crystal & space group & method & calculated bandgap [eV] & experiment \\
\hline
K2CdNiF6 & Fm-3m & HSE06 & 5.29 & - \\
Ag$_2$SrSiS$_4$ & I$\bar{4}$2m & HSE06 & 1.74 & band gap = 2.08 eV (tetragonal Ag2BaGeS4 type, powder, diffuse reflectance) \\
KCrF2 & I4/mcm & r2SCAN+U & 0.95 & - \\
MnPd$_2$O$_6$ & P2/m & r2SCAN+U & 0.73 & - \\